Calculations on titanium dioxide (#62) with PBEsol yield an average volume per atom of 16.5 Å³/atom. As measured, TiO2 (P42/mnm) has a volume of 10.39 Å³/atom (diffraction). With PBEsol, we obtain for HfTi2Ni2Si3 (#6) a length of lattice vector a of 4.610 Å, a unit cell dimension b of 3.676 Å, a lattice parameter c of 6.710 Å, a D_calc of 6.984 g cm⁻³, an average distance from each atom to its closest neighbor of 2.371 Å and a ∠(a, c) of the conventional cell of 95.74 °. Calculations on WMoO6 (P21) (+1% biaxial strain in the (001) plane) with SevenNet-0 (machine-learned potential) (remark: doubtful) yield a strain energy of 1.679 meV atom⁻¹ and an avg. in-plane stress (+ = tension) of 1.949 GPa. Calculations on ordered Ga0.5Al0.5P (#160) (-4.5% biaxial strain in the (0001) plane) with PBE yield a strain energy of 49.51 meV atom⁻¹ and an avg. in-plane stress (+ = tension) of -8.934 GPa. With PBE, we obtain for CoCu3Al3 (#44) (+0.75% biaxial strain in the (100) plane) an electronic density of states near the Fermi level (within about 0.2 eV) of 0.386 states/eV per atom. With MACE-MPA-0 (machine-learned potential), we obtain for In2Ga3AlAs6 (#8) (+0.5% biaxial strain in the (001) plane) an average volume per atom of 25.8 Å³/atom. Calculations on NbRu (P4/mmm) with PBE yield an electronic density of states near the Fermi level (within about 0.2 eV) of 1.199 states/eV per atom and a mean Fermi speed of 4.501 10⁵ m/s. With LDA, we obtain for Cd2HgF6 (#15) an electron effective mass m* of 0.35 m₀. Calculations on HfW (#221) (+1.6% biaxial strain in the (110) plane) with PBEsol (remark: without LO-TO splitting) yield a top zone-centre optical mode of 161 cm^-1. Calculations on W3MoSe4Te4 (#156) (-1% biaxial strain in the (0001) plane) with PBE yield a computed energy band gap of 0.16 eV. With PET-MAD-S 1.6 (machine-learned potential), we obtain for HfO2 (P42/nmc) (at 2 GPa) (remark: without LO-TO splitting) a top zone-centre optical mode of 690 cm^-1. When HfO2 (P21/c) at ambient pressure is measured, the highest zone-centre phonon is 773 cm⁻¹ (Raman scattering). With PBE, we obtain for cristobalite-type aluminum phosphate (#82) an average volume per atom of 16.1 Å³/atom. In experiments on AlPO4 (P3121), the volume is 12.86 Å³/atom (diffraction). Calculations on a free-standing 2D crystal of ordered Mg0.5Hg0.5Cl2 with HSE06 yield an E_vac − E_CBM of 4.83 eV. Calculations on ordered CdSe0.5Te0.5 (#123) (on the lattice of Sn2SeTe) with PBEsol yield an electronic density of states near the Fermi level (within about 0.2 eV) of 0.480 states/eV per atom and a mean Fermi speed of 3.959 10⁵ m/s. Calculations on YScInN3 (#44) (-0.8% biaxial strain in the (001) plane) with PBEsol yield an average volume per atom of 12.5 Å³/atom. Calculations on AuCuGa2O4 (P-6m2) (at 6 GPa) with PBEsol yield an average volume per atom of 11.1 Å³/atom. Calculations on Cd6SeSTe4 (P3) (+2.4% uniaxial strain along [1-100], other dimensions held) with r2SCAN yield a harmonic average of the effective mass of holes over crystal directions of 0.260 m₀, a strain energy of 3.166 meV atom⁻¹ and a tension-positive uniaxial stress of 1.481 GPa. With HSE06@PBE, we obtain for InGaAl2O6 (#155) (R32 order with 0% unlike pairs) a computed energy band gap of 4.84 eV. Calculations on gallium(II) sulfide (#166) (+2.4% biaxial strain in the (0001) plane) with PBE+D3(BJ) yield a harmonic average of the effective mass of holes over crystal directions of 0.310 m₀, a strain energy of 9.093 meV atom⁻¹ and an avg. in-plane stress (+ = tension) of 2.822 GPa. Calculations on ZrMoN2 (#164) (+3% biaxial strain in the (11-20) plane) with optB86b-vdW yield an electronic density of states near the Fermi level (within about 0.2 eV) of 0.315 states/eV per atom. With PBE, we obtain for Cs2TlBiBr6 (Fm-3m) a computed energy band gap of 1.75 eV. Calculations on a free-standing 2D crystal of Bi5SbSeTe8 with r2SCAN yield a length of lattice vector a of 4.353 Å, a unit cell dimension b of 22.64 Å, an average distance from each atom to its closest neighbor of 3.065 Å, a vertical distance between the top and bottom atoms of 7.521 Å, a shortest Bi nearest-neighbour distance of 3.049 Å and a longest center-to-vertex distance in the Bi coordination polyhedron of 3.254 Å. Calculations on LaYO3 (P-3m1) with PBEsol yield a D_calc of 6.271 g cm⁻³, an average distance from each atom to its closest neighbor of 2.333 Å, a length of lattice vector a of 3.776 Å, a lattice parameter c of 11.83 Å and an average distance from the Y site to its 4 nearest neighbors of 2.245 Å. Calculations on ordered InP0.5Sb0.5 (#156) (+1% uniaxial strain along [0001]) with PBE yield a length of lattice vector a of 4.431 Å, a lattice parameter c of 7.402 Å, a D_calc of 5.045 g cm⁻³, an average distance from each atom to its closest neighbor of 2.668 Å, a shortest Sb nearest-neighbour distance of 2.799 Å and a longest center-to-vertex distance in the Sb coordination polyhedron of 2.889 Å.